Simulation summary

Formula & Space group & System & expt. & Functional & Remark & Result \\
\hline
SnZnH₆ & R3̄ & - & - & r2SCAN & - & density of states within about 0.2 eV of the Fermi energy 0.112 states/eV per atom \\
CoInS₂ & P6₃/mmc & - & - & HSE06 & - & theoretical electronic band gap 0.00 eV \\
ZnS & P6₃mc & +2% biaxial strain in the (0001) plane & unstrained ZnS (4-layer polytype, P63mc): volume 19.81 Å³/atom (diffraction) & PBEsol & - & atomic volume 19.7 Å^3/atom \\
ScGe₂InTe₅ & P3m1 & - & - & HSE06 & - & theoretical electronic band gap 0.33 eV \\
WTiV₂S₈ & Pmm2 & - & - & rVV10 & - & density of states within about 0.4 eV of the Fermi energy 0.503 states/eV per atom; spin polarization around the Fermi energy 22.45 %; GH 25.92 GPa; Young's modulus (Voigt–Reuss–Hill average) 66.68 GPa; largest on-site spin moment 0.775 Bohr magnetons; Poisson's ratio from the Hill-averaged bulk and shear moduli 0.286 \\
MgTi3Fe4 & R-3m & - & - & rVV10+SOC & - & density of states within about 0.2 eV of the Fermi energy 0.959 states/eV per atom; largest on-site spin moment 0.739 Bohr magnetons; maximum on-site orbital magnetic moment (absolute value) 0.047 Bohr magnetons \\
W₂ZnMgO₈ & P2 & - & - & PBEsol & - & transverse elastic wave velocity in the polycrystal 2.908 km s⁻¹; θD^el 436.4 K \\
Hf7AlC2N2 & Pmm2 & at 4 GPa & - & BEEF-vdW & - & theoretical electronic band gap 0.00 eV \\
GdSb₂O₄Cl & P4/mmm & - & - & r2SCAN & - & atomic volume 15.8 Å^3/atom \\
Sn₂AlNi₉ & I4/mmm & I4/mmm order with 67% unlike pairs & - & GAM & doubtful: it includes the strain energy of another functional's geometry & total-energy difference E − E(ordered P4/mmm) 8.047 meV atom⁻¹ \\
HfCrCN & P3m1 & - & - & HSE06 & not the ground state & density of states within about 0.2 eV of the Fermi energy 0.094 states/eV per atom; spin polarization around the Fermi energy 13.30 %; largest on-site spin moment 2.759 Bohr magnetons \\
B19 TiPt & Pmma & +3% uniaxial strain along [010] & - & r2SCAN & - & 589 nm reflectivity 48.31 %; n at 589 nm 3.230; absorption index k at 589 nm 2.665; n at 193 nm 1.572; absorption index k at 193 nm 2.487 \\
VNiO₄ & P2/c & - & - & PBEsol & - & density of states within about 0.4 eV of the Fermi energy 0.441 states/eV per atom; spin polarization around the Fermi energy 34.27 %; largest on-site spin moment 0.595 Bohr magnetons \\
TiIn₂RbCl₆ & R3 & +1.5% biaxial strain in the (0001) plane, other dimensions held & - & PBEsol & - & total magnetic moment per atom 0.10 μB per atom \\
In₄PAsSb₂ & Aem2 & at 2 GPa & - & MACE-MPA-0 (machine-learned potential) & - & atomic volume 30.6 Å^3/atom \\
MnBaAs₂O₈ & C2/m & - & - & MACE-MPA-0 (machine-learned potential) & - & bulk elastic modulus 56 GPa \\
Mg₃SSe₂ & Immm & - & - & MS0 & - & onset energy of strong light absorption (abs. coeff. 10/μm) 4.558 eV; 589 nm reflectivity 17.77 %; n at 589 nm 2.458; absorption index k at 589 nm 0.000; n at 193 nm 3.049; absorption index k at 193 nm 2.478 \\
Ge₂TeSe & P4/mmm & - & - & r²SCAN+rVV10 & - & formation energy per atom -0.06 eV per atom \\
Mg3SnSi2O8 & C2/m & - & - & PBEsol & - & atomic volume 12.0 Å^3/atom \\
AuLaO₂ & Pnnm & - & - & HSE06 & doubtful & directionally averaged hole effective mass (harmonic mean) 0.991 m0 \\
Ag₃CrTe₄ & P4̄3m & - & - & HSE06 & - & total magnetic moment per atom 0.18 μB per atom \\
Sc₄GeAsTe₂ & P2/m & - & - & PBEsol & without LO-TO splitting & maximum zone-center phonon frequency (no LO-TO splitting) 253 cm-1 \\
Zn₂MgTe₃ & I4̄m2 & - & - & HSE06@PBE & - & theoretical direct band gap 2.388 eV \\
Cd2Hf7O16 & R-3 & - & - & r2SCAN & - & crystallographic density Dx 9.519 g/cm^3; nearest-neighbor distance averaged over all atoms 2.075 Å; unit cell dimension a 6.299 Å; unit-cell parameter c 26.36 Å; avg. NN distance at the Cd site (8 neighbors) 2.523 Å \\